Formula  Space group  System  Functional  Remark  Result  experiment
Rb4PCl  P-6m2  -  PW91  -  density of states within about 0.2 eV of the Fermi energy 0.056 states/eV per atom  -
wurtzite InSb  P63mc  -  PBE  -  lowest optical-branch frequency at the BZ center (negative for an imaginary mode) 24.48 1/cm  -
Bi3SbTe6  -  atomically thin sheet, under an in-plane biaxial strain of +1.5%  MACE-MPA-0+D3(BJ) (machine-learned potential)  -  strain energy 3.084 meV/atom; average in-plane stress σ2D (+ tensile, − compressive) 0.972 N/m  -
ordered Ge0.8Sn0.2  C2/m  -  PBE  -  mass per unit volume 5.178 g/cm³; average distance from each atom to its closest neighbor 2.528 Å; lattice parameter along the a axis 21.81 Å; unit-cell parameter b 4.200 Å; unit-cell edge length c 5.954 Å; β (conventional cell) 105.7 deg  -
ordered Mg0.25Cd0.5Hg0.25Te  Cm  -  MACE-MPA-0+D3(BJ) (machine-learned potential)  without LO-TO splitting  highest-frequency Γ mode without LO–TO splitting 238 1/cm  -
Cs2PbCdBr6  Pmm2  -1.2% uniaxial strain along [010]  LDA  -  strain energy 0.360 meV/atom; uniaxial stress (tension positive) -0.251 GPa  -
barium strontium iridium oxide BaSrIrO4  I4mm  -  PBEsol  -  cell volume per atom 14 Å^3/atom  -
ordered In0.5GaAl0.5O3  R3  (0001)-plane biaxial strain: +1.2%  PBEsol  doubtful  hole eff. mass (directional harmonic avg.) 1.657 mₑ  -
zinc bismuth tin oxide ZnBi2SnO6  R3  -  SevenNet-0 (machine-learned potential)  without LO-TO splitting  highest-frequency Γ mode without LO–TO splitting 584 1/cm  -
carborundum  I-4m2  -  PBEsol  doubtful  density of states within about 0.2 eV of the Fermi energy 0.224 states/eV per atom  -
Cu4CdMgSn2S8  P-42m  -  r2SCANh  -  calculated Eg^dir 1.142 eV  -
ordered Ba0.5Sr0.5HfO3  P4/mmm  -  GLLB-SC  -  calculated energy band gap 6.7 eV  -
AlGaCO  R3m  at 5 GPa  MACE-MPA-0 (machine-learned potential)  without LO-TO splitting  highest-frequency Γ mode without LO–TO splitting 695 1/cm  -
ordered PbHf0.5Ti0.5O3  Imm2  -  PBEsol  -  hole eff. mass (directional harmonic avg.) 0.492 mₑ  -
ordered W0.5Mo0.5Al5  P312  +4.5% [11-20]/[1-100] shear strain  EAM (force field)  -  strain energy 2.456 meV/atom; stress in shear 1.028 GPa  -
nickel palladium rhodium sulfide NiPdRh4S8  F-43m  at 6 GPa  PBE  -  calculated energy band gap 0.0 eV  -
tungsten monocarbide  Fm-3m  -  r2SCAN+SOC  -  cell volume per atom 10 Å^3/atom  WC (P-6m2): volume 10.38 Å³/atom (300 K, diffraction)
ordered Ga0.5Al0.5Sb  P-4m2  -  MACE-MPA-0+D3(BJ) (machine-learned potential)  -  lowest optical-branch frequency at the BZ center (negative for an imaginary mode) 59.44 1/cm  -
Ti4CN3  R-3m  (0001)-plane biaxial strain: +0.75%  PET-OMAD-S (machine-learned potential)  -  cell volume per atom 10 Å^3/atom  -
scandium gallium nitride Sc5GaN6  P3m1  with the lattice vectors of In5GaN6  HSE06  -  calculated energy band gap 3.2 eV  -
LaLuO3  P3m1  +1.5% uniaxial strain along [11-20], other dimensions held  PBEsol  -  lowest optical-branch frequency at the BZ center (negative for an imaginary mode) 97.99 1/cm  -
rock salt titanium(III) nitride  -  +2% (110) biaxial strain, out-of-plane dimension fixed  RPBE  -  density of states within about 0.2 eV of the Fermi energy 0.469 states/eV per atom; average Fermi velocity 6.453 10⁵ m/s; strain energy 14.25 meV/atom; ⟨σ∥⟩ (tension positive) 11.49 GPa  -
hafnium(IV) silicate  F-43m  (001)-plane biaxial strain: -1.6%  SevenNet-l3i5 (machine-learned potential)  -  strain energy 2.836 meV/atom; ⟨σ∥⟩ (tension positive) -1.207 GPa  -
W2C  Pbcn  -  r2SCAN  -  lowest optical-branch frequency at the BZ center (negative for an imaginary mode) 98.08 1/cm  -